{"formula": "AsBaCdH", "sg": "P4/nmm, No. 129", "xc": "r2SCAN meta-GGA", "bulk modulus [GPa]": 40}
{"formula": "Au₂Pt", "sg": "Immm, No. 71", "case": "in the unit cell of Rh₂Pt", "xc": "r2SCAN meta-GGA", "lowest optical phonon at the zone centre (negative if imaginary) [cm⁻¹]": 121.0, "electron-phonon coupling constant λ": 0.082, "electrons' mean free path at 300 K [nm]": 67.87}
{"formula": "CoNb₂", "sg": "I4/mcm, No. 140", "xc": "PBEsol+DMFT", "largest lasting moment of a d shell in the paramagnet [μB]": 0.105, "largest instantaneous moment of a d shell [μB]": 1.746, "mass enhancement of the quasiparticles": 1.171}
{"formula": "AlLa₂", "sg": "P4/mmm, No. 123", "xc": "r²SCAN+D3(BJ)", "energy of formation [eV per atom]": -0.23}
{"formula": "hP12-WB2", "sg": "P63/mmc", "xc": "r2SCAN meta-GGA", "lattice constant a [Å]": 3.010, "lattice constant c [Å]": 13.97, "density [g/cm³]": 12.45, "mean distance to the nearest neighbour [Å]": 1.936, "experiment": "a = 2.985, c = 13.878 Å (W2B5 type, arc-melted, X-ray powder diffraction); WB2 (hexagonal): density 12.75 g/cm³"}
{"formula": "C₅Cr₄", "sg": "I4/m, No. 87", "xc": "r2SCAN meta-GGA", "energy of formation [eV per atom]": 0.52}
{"formula": "MgRhZr₂", "sg": "P4mm, No. 99", "xc": "PET-OMAD-S (machine-learned potential)", "bulk modulus [GPa]": 89}
{"formula": "Si₂Te", "sg": "Cmcm, No. 63", "xc": "optB88-vdW", "volume [Å³ per atom]": 26.3}
{"formula": "MgTiO3", "sg": "Pm-3m", "xc": "r²SCAN+D3(BJ)", "volume [Å³ per atom]": 10.9, "experiment": "MgTiO3 (R-3): volume 10.25 Å³/atom (diffraction)"}
{"formula": "Ag₂PSr", "sg": "I4̄m2, No. 119", "xc": "SCAN+rVV10", "remark": "doubtful: it includes the strain energy of another functional's geometry", "energy of formation [eV per atom]": -0.44}
{"formula": "HfZrSn2As2", "sg": "P4mm", "xc": "SevenNet-l3i5 (machine-learned potential)", "lowest optical phonon at the zone centre (negative if imaginary) [cm⁻¹]": 53.31}
{"formula": "InNb₆Sn", "sg": "Pm3̄, No. 200", "case": "+2% [001] uniaxial strain", "xc": "DFT (PBEsol)", "calculated band gap [eV]": 0.00}
{"formula": "CuAl2-type AgIn₂", "xc": "BEEF-vdW", "volume [Å³ per atom]": 24.6, "experiment": "volume 22.17 Å³/atom (diffraction)"}
{"formula": "VW", "sg": "Fd-3m", "case": "+0.75% biaxial strain in the (111) plane", "xc": "HSE06 hybrid DFT", "lowest optical phonon at the zone centre (negative if imaginary) [cm⁻¹]": 195.7}
{"formula": "GeSi₃Sn₂", "sg": "I4̄m2, No. 119", "xc": "GFN1-xTB (tight binding)", "volume [Å³ per atom]": 25.7}
{"formula": "GeO2", "sg": "I41/amd", "xc": "HSE06+BSE", "refractive index at 589 nm with excitons": 1.934, "experiment": "GeO2 (quartz, P3121): refractive index 1.735"}